Calculated properties

Zr2ZnN in Cmcm, (100) surface, 8.1 Å film | r2SCAN+SOC | work function: 3.13 eV
In3Ga2P5 in Imm2, #44, (010) face, 10.1 Å film | r2SCAN+D3(BJ)-ATM | electron affinity: 3.81 eV
chalcopyrite magnesium silicon arsenide in I-42d, #122, rhenium dopant on a magnesium site (Re_Mg), 1 in 16 | RS-DDH (remark: doubtful) | calculated widest gap near the Fermi level: 0.543 eV | calculated gap between filled and empty levels: 0.543 eV; vs measured: undoped MgSiAs2 (I-42d): band gap 1.83 eV
Ti2CrGa2 in P4/mbm | AM05 | calculated band gap: 0.00 eV
CsK2At3 in P-3m1, #164, (10-10) face, 4.5 Å film | LDA | electron affinity: 2.74 eV
CrAl in Fd-3m, #227, neutral chromium monovacancy (V_Cr), 32-atom cell | MN12-SX | calculated gap between filled and empty levels: 0.000 eV | largest spin moment on one atom: 3.514 μB
BaAg4Sb2 in P42/mnm, #136, (100) face, 4.2 Å film | PBEsol | surface energy: 0.75 J/m²
BaAgAsTe3 in P21/m, #11, (110) face, 7.8 Å film | TM | ionization energy: 4.18 eV
La2NiTiO6 in P21/c, #14 | r2SCAN+rVV10 | largest spin moment on one atom: 1.660 μB; vs measured: ordered moment 2.05 μB (for Ni, 1.5 K, neutron powder diffraction)
magnesium iodide in P3m1, #156 | r2SCAN+D3(BJ)+SOC | formation energy: -1.46 eV per atom; vs measured: MgI2 (CdI2 type, P-3m1): formation enthalpy -367 kJ/mol, or -1.27 eV/atom
K3GeSe3 in C2/m, #12 | r2SCAN50 | calculated widest gap near the Fermi level: 5.164 eV | calculated gap between filled and empty levels: 5.164 eV
InSbSSe2, neutral selenium-on-indium antisite (Se_In) in a sheet, 35-atom cell | SCAN+rVV10 (remark: doubtful) | ionization energy: 5.19 eV